First-principles data

r2SCAN+rVV10 gives hexagonal Se2 Ta1 [P6₃/mmc] a mean density of states in a window of roughly ±0.2 eV centred on EF of 0.767 states/eV per atom. PBEsol predicts that stannite Cu2ZnGeSe4 [I-42m] (+3% biaxial strain in the (001) plane) has an out-of-plane strain ε⊥ for the (001) orientation of -3.845 %. PBEsol gives rhombohedral Cd1 Hg1 S1 Se1 [R3m] (ε_biax = -3% in the (0001) plane) a unit-cell parameter a of 4.110 Å, a length of lattice vector c of 21.30 Å, a theoretical density of 6.778 g/cc, an average nearest-neighbor distance ⟨dNN⟩ of 2.538 Å, a minimum first-shell distance around Hg of 2.542 Å and a longest center-to-vertex distance in the Hg coordination polyhedron of 2.631 Å. PBE predicts that trigonal Hg1 S4 Zn3 [P3m1] (ε_biax = -0.75% in the (0001) plane) has a directional harmonic mean hole mass ⟨1/mh*⟩⁻¹ of 0.411 mₑ, a strain energy of 1.060 meV per atom and a ⟨σ∥⟩ (tension positive) of -0.899 GPa. BLYP gives orthorhombic Mo1 N6 Nb5 [Cmmm] a mean density of states in a window of roughly ±0.4 eV centred on EF of 0.528 states/eV per atom. PBEsol gives cubic Cd2 Rh1 W1 [Fm-3m] (lattice parameters set to MnRhCd₂ values) a mean density of states in a window of roughly ±0.2 eV centred on EF of 1.877 states/eV per atom and an average Fermi velocity of 1.611 10⁵ m/s. PBE gives chalcopyrite AgGaS2 [I-42d] (+2% biaxial strain in the (001) plane) an out-of-plane strain ε⊥ for the (001) orientation of -2.848 %. HSE06 predicts that diamond cubic Si [Fd-3m] has a calculated E_gap of 1.29 eV. Measurements on Si (Fd-3m) find a band gap of 1.12 eV (diamond cubic, 300 K, absorptance spectroscopy with Tauc analysis). PBEsol predicts that monoclinic Ni3 Pd1 Si4 [Pm] (-2.4% axial strain in the [010] direction) has a unit-cell parameter a of 5.278 Å, a b lattice parameter of 3.312 Å, a length of lattice vector c of 5.728 Å, a theoretical density of 6.549 g/cc, an average nearest-neighbor distance ⟨dNN⟩ of 2.299 Å and a minimum first-shell distance around Si of 2.236 Å. PBE gives orthorhombic In1 Li1 O1 Te1 [Pmm2] (ε_biax = +0.8% in the (001) plane) a mean density of states in a window of roughly ±0.2 eV centred on EF of 0.225 states/eV per atom and an average Fermi velocity of 4.433 10⁵ m/s. PBE+D3(BJ) predicts that monoclinic B2 N3 Sc1 [Cm] has a calculated lowest direct bandgap of 0.497 eV. SevenNet-0 (machine-learned potential) predicts that β-Li₃VO₄ (-0.8% axial strain in the [010] direction) has a V/N of 11.1 Å3/atom. As measured, unstrained Li3VO4 (Pmn21) has a volume of 10.65 Å³/atom (diffraction). HSE06@PBE gives a two-dimensional crystal of S1 Sb8 Se6 Te5 a calculated lowest direct bandgap of 1.026 eV. r2SCAN+rVV10 predicts that rhombohedral Ge1 Mg2 O6 Si1 [R3] has a directional harmonic mean hole mass ⟨1/mh*⟩⁻¹ of 2.167 mₑ. PBEsol predicts that rhombohedral Co7 Ni1 Si8 [R3] (ε_biax = -1.5% in the (0001) plane) has a V/N of 10.4 Å3/atom. r2SCAN predicts that HfTiO4 [Pmc21] (-1.5% biaxial strain in the (100) plane) has a directional harmonic mean hole mass ⟨1/mh*⟩⁻¹ of 3.992 mₑ, a strain energy of 1.269 meV per atom and a ⟨σ∥⟩ (tension positive) of -0.618 GPa.